Calculated properties

compound	space group	case	observed	method	calculated smallest direct gap [eV]
CuAu-ordered InGaP2	P-4m2	-	InGaP2 (alloy, F-43m): band gap = 1.9 eV (295 K)	revTPSS	1.010
Ge1 O6 Si2	C222	biaxial ε_∥ = +2.4%, (001) plane	-	HSE06@PBE	6.565
sillimanite (Al₂SiO₅)	-	biaxial ε_∥ = -3%, (100) plane	unstrained Al2SiO5 (Pnma): band gap = 9.1 eV (single crystal, XPS valence edge plus core-level electron energy loss onset)	DFT-PBE	5.447
melilite-type Ba₂MgGe₂O₇	-	-	-	DFT (r2SCAN)	4.474
Ba3SnTi2O9	P4/mmm	-0.5% biaxial strain in the (100) plane	-	DFT-PBE	1.986
InAl2BN4	Cm	-	-	PBE0@PBE	3.665
Ca2TiSnO6	P4/mmm	-	-	DFT (r2SCAN)	3.526
ordered Hf₀.₅Ti₀.₅O₂	P-4m2	-	-	GW (G0W0@PBE)	4.000
ScAlO3	R-3c	at 15 GPa	-	DFT-PBEsol	4.085
m-hafnia	-	-	smallest direct gap = 5.61 eV (monoclinic, powder, 300 K, diffuse reflectance)	GW (G0W0@PBE)	5.677
Mg1 O4 Si1 Zn1	Imma	-	-	DFT-PBE	3.226
ordered Si₀.₃₇₅Ge₀.₆₂₅	P-43m	-	-	DFT (LDA)	0.502
Mg4 N4 Zr1	P-43m	+1.5% (001) biaxial strain, out-of-plane dimension fixed	-	TPSS	2.588
ordered Ga₁.₅Al₀.₅BN₃	Cm	pressurized to 2.5 GPa	-	HSE06@PBE	4.185
Ga1 In2 Sb3 Se6 Te3	-	2D sheet	-	DFT-PBEsol	0.667
ZrSiO4	F-43m	at 1.5 GPa	-	B3LYP	6.683